Simulation summary

When TaMo7 (Im-3m) is calculated with PBEsol, the calculated energy band gap is 0.00 eV. We ran r2SCAN-L on Au2In2BiSb (R3m) and found that its calculated energy band gap is 0.00 eV. We ran evGW0@PBEsol on BaNb2O6 (C2/m) and found that its calculated energy band gap is 5.88 eV. In experiments on BaNb2O6 (C2221), the band gap is 3.84 eV (powder, diffuse reflectance). We ran LDA on NbAl (No. 12) and found that its calculated energy band gap is 0.00 eV. We ran DSH on CdI2-type SiS2 (+3% biaxial strain in the (0001) plane) and found that its calculated energy band gap is 2.55 eV. We ran SCAN0 on fluorite-type SrCl2 and found that its calculated energy band gap is 7.60 eV. In the lab, it shows a band gap of 7.5 eV (Cl K and L2). When HgBe3S2Se2 (No. 25) (+1.6% biaxial strain in the (001) plane, other dimensions held) is calculated with PBEsol, the calculated energy band gap is 1.45 eV. We ran LAK on MgNbPt2 (No. 123) and found that its calculated energy band gap is 0.00 eV. We ran HISS on Fe3Cu4Ga (P4/mmm) (remark: doubtful: the cell isn't fully relaxed) and found that its calculated energy band gap is 0.00 eV. We ran HSE06 on HfNbC2 (No. 160) and found that its calculated energy band gap is 0.00 eV. When RbLiSe (No. 129) is calculated with PBEsol, the calculated energy band gap is 2.38 eV. When RuAl3 (No. 59) is calculated with HSE06, the calculated energy band gap is 0.00 eV. We ran N12-SX on ordered Sn0.2Ge0.8S0.4Te0.6 (No. 8) and found that its calculated energy band gap is 0.52 eV. We ran DSH on Sn2OFBr (Cmme) (remark: doubtful: the cell's symmetry or starting geometry may have kept it from a lower structure) and found that its calculated energy band gap is 2.91 eV. We ran HLE17 on K2ScSbTeS3 (No. 6) and found that its calculated energy band gap is 1.80 eV. When SnSe2O6 (No. 14) is calculated with PBEsol, the calculated energy band gap is 3.26 eV.